{"formula": "ScInN2", "sg": "R-3m", "xc": "PET-MAD-S 1.6 (machine-learned potential)", "single-crystal elastic constant C44 [GPa]": 90.22, "Poisson's ratio νH in the Hill approximation": 0.253, "polycrystalline P-wave velocity [km s⁻¹]": 7.276, "vt (polycrystal) [km s⁻¹]": 4.183, "elastic Debye temperature θD [K]": 605.8}
{"formula": "AlBPSb", "sg": "P3m1", "xc": "PET-OMAD-S (machine-learned potential)", "single-crystal elastic constant C44 [GPa]": 33.89, "Poisson's ratio νH in the Hill approximation": 0.264, "estimated Vickers hardness (empirical correlation) [GPa]": 7.392, "polycrystalline P-wave velocity [km s⁻¹]": 6.082, "vt (polycrystal) [km s⁻¹]": 3.446, "elastic Debye temperature θD [K]": 426.2}
{"formula": "LaNi₂Si₂", "sg": "I4/mmm", "xc": "PET-OMAD-S (machine-learned potential)", "single-crystal elastic constant C44 [GPa]": 82.05, "Poisson's ratio νH in the Hill approximation": 0.289, "polycrystalline P-wave velocity [km s⁻¹]": 5.460, "vt (polycrystal) [km s⁻¹]": 2.976, "elastic Debye temperature θD [K]": 393.6}
{"formula": "HfZr₂CN₂", "sg": "I4mm", "xc": "MACE-MPA-0 (machine-learned potential)", "single-crystal elastic constant C44 [GPa]": 146.0, "Poisson's ratio νH in the Hill approximation": 0.239, "polycrystalline P-wave velocity [km s⁻¹]": 7.284, "vt (polycrystal) [km s⁻¹]": 4.265, "elastic Debye temperature θD [K]": 611.0}
{"formula": "B1 CaS", "case": "under 4 GPa", "xc": "DFT-PBE", "single-crystal elastic constant C44 [GPa]": 34.10, "Poisson's ratio νH in the Hill approximation": 0.245, "polycrystalline P-wave velocity [km s⁻¹]": 6.974, "vt (polycrystal) [km s⁻¹]": 4.055, "elastic Debye temperature θD [K]": 478.9}
{"formula": "Hf2CO", "sg": "R3m", "xc": "SevenNet-0 (machine-learned potential)", "remark": "doubtful: it relaxed to a cell whose proportions differ from the given one's by over 8%", "single-crystal elastic constant C44 [GPa]": 31.58, "Poisson's ratio νH in the Hill approximation": 0.414, "polycrystalline P-wave velocity [km s⁻¹]": 4.474, "vt (polycrystal) [km s⁻¹]": 1.710, "elastic Debye temperature θD [K]": 234.8}
{"formula": "B1 ZrN", "xc": "DFT-PBEsol", "single-crystal elastic constant C44 [GPa]": 120.4, "Poisson's ratio νH in the Hill approximation": 0.255, "polycrystalline P-wave velocity [km s⁻¹]": 8.060, "vt (polycrystal) [km s⁻¹]": 4.620, "elastic Debye temperature θD [K]": 671.0, "experimental value": "C44 = 138 GPa (295 K, neutron scattering), Poisson's ratio = 0.22 (sound velocity), Debye temperature = 515 K (calorimetric, heat capacity)"}
{"formula": "defect chalcopyrite HgGa2Se4", "sg": "I-4", "xc": "PET-OMAD-S (machine-learned potential)", "single-crystal elastic constant C44 [GPa]": 28.04, "Poisson's ratio νH in the Hill approximation": 0.266, "polycrystalline P-wave velocity [km s⁻¹]": 3.144, "vt (polycrystal) [km s⁻¹]": 1.776, "elastic Debye temperature θD [K]": 200.3}
{"formula": "MgGeN₂", "sg": "R3̄m", "xc": "PET-MAD-S 1.6 (machine-learned potential)", "single-crystal elastic constant C44 [GPa]": 141.8, "Poisson's ratio νH in the Hill approximation": 0.202, "polycrystalline P-wave velocity [km s⁻¹]": 8.652, "vt (polycrystal) [km s⁻¹]": 5.288, "elastic Debye temperature θD [K]": 825.0}
{"formula": "CsCl-type LuAg", "xc": "DFT (r2SCAN)", "single-crystal elastic constant C44 [GPa]": 42.98, "direction-averaged ωp [eV]": 5.645, "direction-averaged ρλ [10⁻¹⁶ Ω m²]": 11.45, "Poisson's ratio νH in the Hill approximation": 0.306, "polycrystalline P-wave velocity [km s⁻¹]": 3.498, "vt (polycrystal) [km s⁻¹]": 1.848}
{"formula": "tetragonal LaC2", "sg": "I4/mmm", "xc": "PET-OMat-S (machine-learned potential)", "single-crystal elastic constant C44 [GPa]": 7.89, "Poisson's ratio νH in the Hill approximation": 0.348}
{"formula": "Ru", "case": "under 3 GPa", "xc": "PET-OMAD-S (machine-learned potential)", "single-crystal elastic constant C44 [GPa]": 179.5, "Poisson's ratio νH in the Hill approximation": 0.255, "polycrystalline P-wave velocity [km s⁻¹]": 6.877, "vt (polycrystal) [km s⁻¹]": 3.943, "elastic Debye temperature θD [K]": 551.9, "experimental value": "Ru (P63/mmc) at ambient pressure: longitudinal speed of sound = 6.534 km/s (298 K), transverse speed of sound = 3668 m/s, or 3.668 km/s (polycrystal, 293 K); Ru (hcp, P63/mmc) at ambient pressure: C44 = 180.6 GPa, Poisson's ratio = 0.25 (298 K, annealed); Ru (hexagonal, P63/mmc) at ambient pressure: Debye temperature = 600 K (approximate)"}
{"formula": "EuGe2-type SrGe₂", "xc": "DFT-PBEsol", "single-crystal elastic constant C44 [GPa]": 40.42, "Poisson's ratio νH in the Hill approximation": 0.256, "polycrystalline P-wave velocity [km s⁻¹]": 4.173, "vt (polycrystal) [km s⁻¹]": 2.391, "elastic Debye temperature θD [K]": 271.4}
{"formula": "ScAl₂N₃", "sg": "I4̄m2", "xc": "SevenNet-0 (machine-learned potential)", "single-crystal elastic constant C44 [GPa]": 89.09, "Poisson's ratio νH in the Hill approximation": 0.334, "polycrystalline P-wave velocity [km s⁻¹]": 9.199, "vt (polycrystal) [km s⁻¹]": 4.590, "elastic Debye temperature θD [K]": 672.0}
{"formula": "ordered Cd₀.₅Zn₀.₅Se₀.₅Te₀.₅", "sg": "P3m1", "xc": "DFT-PBEsol", "single-crystal elastic constant C44 [GPa]": 15.25, "Poisson's ratio νH in the Hill approximation": 0.339, "polycrystalline P-wave velocity [km s⁻¹]": 3.538, "vt (polycrystal) [km s⁻¹]": 1.747, "elastic Debye temperature θD [K]": 192.1}
{"formula": "TlYS₂", "sg": "R3̄m", "xc": "PET-OMAD-S (machine-learned potential)", "single-crystal elastic constant C44 [GPa]": 28.25, "Poisson's ratio νH in the Hill approximation": 0.267, "polycrystalline P-wave velocity [km s⁻¹]": 3.830, "vt (polycrystal) [km s⁻¹]": 2.160, "elastic Debye temperature θD [K]": 244.6}
{"formula": "MgZn₂Se₂Te", "sg": "P3m1", "xc": "PET-OMAD-S (machine-learned potential)", "single-crystal elastic constant C44 [GPa]": 15.21, "Poisson's ratio νH in the Hill approximation": 0.334, "polycrystalline P-wave velocity [km s⁻¹]": 3.999, "vt (polycrystal) [km s⁻¹]": 1.998, "elastic Debye temperature θD [K]": 226.4}
{"formula": "TaNbN2", "sg": "P-6m2", "xc": "DFT (r2SCAN)", "single-crystal elastic constant C44 [GPa]": 238.7, "Poisson's ratio νH in the Hill approximation": 0.214, "polycrystalline P-wave velocity [km s⁻¹]": 7.623, "vt (polycrystal) [km s⁻¹]": 4.599, "elastic Debye temperature θD [K]": 684.5}
{"formula": "YTaO₄", "sg": "I4₁/amd", "xc": "PET-OMAD-S (machine-learned potential)", "single-crystal elastic constant C44 [GPa]": 28.67, "Poisson's ratio νH in the Hill approximation": 0.360, "polycrystalline P-wave velocity [km s⁻¹]": 5.447, "vt (polycrystal) [km s⁻¹]": 2.550, "elastic Debye temperature θD [K]": 350.9}
{"formula": "fluorite-type PtGa2", "sg": "Fm-3m", "xc": "DFT (r2SCAN)", "single-crystal elastic constant C44 [GPa]": 30.48, "direction-averaged ωp [eV]": 8.454, "direction-averaged ρλ [10⁻¹⁶ Ω m²]": 8.157, "Poisson's ratio νH in the Hill approximation": 0.417, "polycrystalline P-wave velocity [km s⁻¹]": 3.930, "vt (polycrystal) [km s⁻¹]": 1.480}
{"formula": "SrZnSbF", "sg": "P4/nmm", "xc": "DFT-PBEsol", "single-crystal elastic constant C44 [GPa]": 2.79, "Poisson's ratio νH in the Hill approximation": 0.403}
{"formula": "ordered Ga₀.₅Al₀.₅Sb", "sg": "R3̄m", "xc": "PET-OMAD-S (machine-learned potential)", "single-crystal elastic constant C44 [GPa]": 41.14, "Poisson's ratio νH in the Hill approximation": 0.357, "polycrystalline P-wave velocity [km s⁻¹]": 3.740, "vt (polycrystal) [km s⁻¹]": 1.764, "elastic Debye temperature θD [K]": 207.4}
{"formula": "AgCuAl", "sg": "P3m1", "xc": "EAM (force field)", "single-crystal elastic constant C44 [GPa]": 32.81, "Poisson's ratio νH in the Hill approximation": 0.360, "polycrystalline P-wave velocity [km s⁻¹]": 4.874, "vt (polycrystal) [km s⁻¹]": 2.282, "elastic Debye temperature θD [K]": 307.6}
{"formula": "Li3As", "sg": "P63/mmc", "xc": "PET-OMAD-S (machine-learned potential)", "single-crystal elastic constant C44 [GPa]": 19.99, "Poisson's ratio νH in the Hill approximation": 0.163, "polycrystalline P-wave velocity [km s⁻¹]": 5.431, "vt (polycrystal) [km s⁻¹]": 3.448, "elastic Debye temperature θD [K]": 450.4}